DFT results

Formula, Space group, Functional, Remark, ΔEf [eV/atom], experimental value
Hg2Cd2STe3, P3m1, DFT (r2SCAN), -, -0.37, -
Cd-Sn-Bi compound CdSnBi2, I-42d, hybrid DFT (HSE06), -, 0.03, -
K2PdS2, Immm, r2SCAN+D3(BJ), -, -1.15, -
FeSi2, P42/mnm, DFT-PBEsol, -, -0.25, FeSi2 (Cmce): formation enthalpy = -81.6 kJ/mol (298 K)
Sr-Ni-Pt-Zn compound SrNiPtZn2, Cmcm, r2SCAN+rVV10, -, -0.44, -
NbB2, R-3m, DFT-PBEsol, -, -0.29, "NbB2 (P6/mmm): formation enthalpy = -198 kJ/mol (298 K, calorimetry)"
In2GeO, I-42d, DFT (r2SCAN), -, -0.56, -
Lu3GeSe2, Immm, optB88-vdW, -, -1.48, -
AuGdSTe, R-3m, rVV10, -, -1.15, -
gallium bismuth oxide (GaBiO4), Cmmm, hybrid DFT (HSE06), -, -1.17, -
Ga2In2Sb3As, P4mm, hybrid DFT (HSE06), -, 0.02, -
Nb2Au4TlKS8, Pm, DFT-PBEsol, -, -0.56, -
iron cadmium selenide (FeCd3Se4), P-42m, DFT (r2SCAN), -, -0.63, -
InNbO4, Cmmm, SevenNet-l3i5+D3(BJ) (machine-learned potential), -, -2.14, -
GaIn3S2Se4, P1, hybrid DFT (HSE06), -, -0.66, -
Ti6CSb, R-3, TM, -, -0.47, -
Ti3WSi2Ge2, Pmmm, MACE-MPA-0 (machine-learned potential), -, -0.28, -
SrYAl4, F-43m, DFT-PBEsol, -, -0.38, -
Mg3Y3RhSi2, P-62m, GAM, -, -0.39, -
tantalum zinc gallium silicide (TaZnGaSi), I-4m2, SCAN, doubtful: it includes the strain energy of another functional's geometry, -0.12, -
Rb2AlF6, P-3m1, WC, -, -3.07, -
CsRb2Mg3H9, R3m, DFT-PBEsol, -, -0.27, -
C2Si3, C2/m, DFT-PBEsol, -, 0.29, -
Ta-Ru-Pt-Co compound Ta2Ru2PtCo3, C2/m, DFT-PBEsol, -, -0.29, -
manganese osmium silicide (MnOsSi4), P4/mmm, MACE-MPA-0 (machine-learned potential), -, -0.29, -
Pt-Al compound PtAl3, P63/mmc, hybrid DFT (HSE06), -, -0.59, -
ZnAg2AsS4, I-42m, SG4, -, -0.12, -
Cs2SeSO5, P1, DFT (LDA), -, -1.60, -
Ti-W-Ru compound Ti3WRu2, P4/mmm, DFT (r2SCAN), -, -0.54, -
Ga3P2As, P-4m2, PET-OMat-S (machine-learned potential), -, -0.38, -
Ca-Zn-Ag compound CaZn2Ag2, I4/mmm, WC, doubtful: it includes the strain energy of another functional's geometry, -0.21, -
Pt4GeSi, P4mm, DFT-PBEsol, -, -0.46, -